Computed values

tetragonal BiNa (space group P4/mmm) was studied in r²SCAN, where its lattice constant a equals 3.414 Å, its lattice constant c equals 4.838 Å, its density equals 6.829 g/cm³, its mean distance to the nearest neighbour equals 3.414 Å and its shortest distance between two atoms equals 3.414 Å. In the lab, it shows a = 3.47, c = 4.81 Å (BiNa type) and a density of 6.65 g/cm³ (X-ray).
Within GGA-PBEsol, As_Te in tetragonal Cu2Li2SeTe (space group P4mm) (substitution level 1/4) is found to have a substitution energy of 0.3 eV.
Within GGA-PBEsol, NiAs-type SnCu (space group P63/mmc) is found to have a volume of 18 Å³/atom. Measurements on it find a volume of 19.33 Å³/atom (diffraction).
Within MACE-MPA-0 (machine-learned potential), MnRh2Pd2In (space group Pm) is found to have a formation energy of -0.3 eV/atom.
Within GGA-PBEsol, the (001) surface of MoFe2B4 (space group Immm) (6.2 Å film) is found to have a surface energy of 2.8 J/m2.
Within MACE-MPA-0 (machine-learned potential), Va_In^× in tetragonal InSc3N4 (space group I4/mmm) (32 atoms per supercell, pure elements as reference) is found to have a formation energy of 3.5 eV.
Within LDA, tetragonal SnZrPb2O6 (space group P4mm) is found to have a formation energy of -2.3 eV/atom.
Within r²SCAN, the tetragonal TiZrPbSrO6(100) surface (space group I-4) (thickness t = 8.6 Å) is found to have an ionization energy of 6.0 eV.